Task: estimate the rev-vdW-DF2 result for monoclinic MoPtTe4 in P2/m.
Answer: formation energy from the elements -0.12 eV atom⁻¹

Q: What does DFT (PBEsol) give for rhombohedral Ga2RuSc4Zn in R-3m?
A: The calculated bandgap is 0.00 eV.

Q: What does AM05 give for CSi2O6 in C2?
A: The me* is 0.62 m_e.

Q: What does DFT (PBEsol) give for trigonal GeNi3PtSi in P3m1?
A: The bulk resistivity × MFP, c direction is 13.34 10⁻¹⁶ Ω m².

Q: What does DFT (PBEsol) give for triclinic As3Ga6PSb2 in P1 (under biaxial strain of -1.5% in the (001) plane)?
A: The calculated minimum vertical band gap is 0.359 eV.

Task: estimate the DFT (PBE) result for wolframite-type FeO4W (spin-restricted).
Answer: energy relative to the ferromagnetically initialized state 714.9 meV per Fe atom

Task: estimate the PBE+U result for Gd3Pt3Ga8 in Immm.
Answer: formation energy from the elements -0.74 eV atom⁻¹

Q: What does CHGNet 0.3.0 (machine-learned potential) give for orthorhombic CrMg2O8S in Amm2?
A: The bulk elastic modulus is 49 GPa.

Task: estimate the rev-vdW-DF2 result for orthorhombic AsCl3 in P212121.
Answer: volume 27.8 Å^3/atom

Task: estimate the GW (G0W0@PBEsol) result for cubic CoHf4Ir3Sb4 in P-43m.
Answer: calculated minimum vertical band gap 1.751 eV

Q: What does BLYP give for tetragonal Mo3P in I-42m ([100] axis strained uniaxially by -0.8%)?
A: The DOS near EF (about ±0.4 eV) is 0.702 states/eV per atom.

Task: estimate the DFT (PBE) result for monoclinic O4SnTi in P21.
Answer: formation energy from the elements -2.15 eV atom⁻¹

Task: estimate the SevenNet-0 (machine-learned potential) result for orthorhombic AlGaInP3 in Imm2.
Answer: volume 22.5 Å^3/atom

Task: estimate the rSCAN result for an atomically thin sheet of S2Sn (biaxial in-plane strain ε = +4.5%).
Answer: electron affinity 5.43 eV

Q: What does optB86b-vdW give for VC in Fm-3m (on the lattice of TaC)?
A: The total magnetic moment per atom is 0.00 μB/atom.

Task: estimate the DFT (PBEsol) result for trigonal C2SiZr in P3m1 (P3m1 ordering, 38% unlike pairs).
Answer: total energy with respect to the P63mc-ordered phase -14.06 meV atom⁻¹

Task: estimate the optB88-vdW result for hexagonal BaS3V in P63/mmc.
Answer: total magnetic moment per atom 0.14 μB/atom

Q: What does SevenNet-0 (machine-learned potential) give for rock-salt HfN?
A: The longitudinal wave speed cL in a polycrystal is 5.438 km s⁻¹, the speed of sound (shear waves, polycrystal) is 2.610 km s⁻¹ and the θD from elastic constants is 385.1 K.
As measured, it has a Debye temperature of 421 K (calorimetric).

Task: estimate the DFT (PBEsol) result for tetragonal As2In6P3Sb in P-4m2.
Answer: volume 27.8 Å^3/atom

Q: What does r2SCAN+D4 give for orthorhombic GaIn2SeTe2 in Immm (pressurized to 2 GPa)?
A: The DOS near EF (about ±0.2 eV) is 0.332 states/eV per atom.

Q: What does PBE+D2 give for rutile F2Fe ((001) in-plane biaxial strain of +2%, no out-of-plane cell relaxation)?
A: The largest atomic spin magnetic moment is 3.347 Bohr magnetons.
Measurements on unstrained F2Fe (rutile, P42/mnm) find an ordered moment of 4.05 μB (powder, for Fe, neutron diffraction).

Task: estimate the r2SCAN meta-GGA result for orthorhombic HfO4Ti in Pmmm (strained +4.5% in shear between [001] and [100]).
Answer: average nearest-neighbour interatomic distance 1.992 Å, shortest Hf–neighbor distance in the first coordination shell 2.020 Å and d_max from Hf to its first coordination shell 2.084 Å

Q: What does DFT (PBEsol) give for In3Al3P4As2 in Cm (-0.8% biaxial strain in the (010) plane)?
A: The me* is 0.28 m_e.

Task: estimate the PBE+D3(BJ) result for trigonal MoS2Se2W in P3m1.
Answer: calculated minimum vertical band gap 1.435 eV
Measurements on MoS2Se2W (alloy, P63/mmc) find an optical gap of 1.74 eV (nanostructure, UV-Vis absorbance).

Q: What does r2SCAN meta-GGA give for In2GaAlS6 in Cm?
A: The volume is 21.2 Å^3/atom.

Q: What does DFT (PBEsol) give for 4H-CSi in P63mc ((10-10) in-plane biaxial strain of +1%, no out-of-plane cell relaxation)?
A: The frequency of the lowest Γ-point optical mode (negative values denote imaginary frequencies) is 187.8 cm^-1 and the average high-frequency dielectric constant is 7.266.
Measurements on unstrained CSi (4H, P63mc) find an electronic permittivity of 6.56 (in the basal plane).

Q: What does DFT (PBE) give for AlB2-type ScB2 in P6/mmm (+2% uniaxial strain along [11-20])?
A: The volume is 10.2 Å^3/atom.
Experimentally, unstrained ScB2 (P6/mmm) has a volume of 10.08 Å³/atom (diffraction).

Task: estimate the AM05 result for tetragonal F6K2NaSc in P4/mmm (P4/mmm ordering, 67% unlike pairs).
Answer: volume 15.8 Å^3/atom
In experiments on F6K2NaSc (Fm-3m), the volume is 15.20 Å³/atom (diffraction).

Task: estimate the DFT (PBE) result for orthorhombic Br3Cs2I3Sn in Fmm2 (under biaxial strain of +1.5% in the (001) plane).
Answer: d_max from I to its first coordination shell 2.896 Å and out-of-plane strain normal to (001) -1.510 %

Q: What does r2SCAN meta-GGA give for tetragonal NbPSi in P4/nmm (remark: without LO-TO splitting)?
A: The highest phonon wavenumber at q = 0 (without LO–TO splitting) is 457 cm^-1.

Task: estimate the DFT (PBEsol) result for cubic CGe3Nb4 in P-43m.
Answer: ρ_calc 5.996 g/cm3, average nearest-neighbour interatomic distance 2.215 Å, lattice constant a 5.502 Å and average Nb-site bond length (first coordination sphere) 2.031 Å

Q: What does PBE0@PBE give for orthorhombic GeO4Sn in Pnc2 (under biaxial strain of -3% in the (001) plane)?
A: The calculated minimum vertical band gap is 4.287 eV.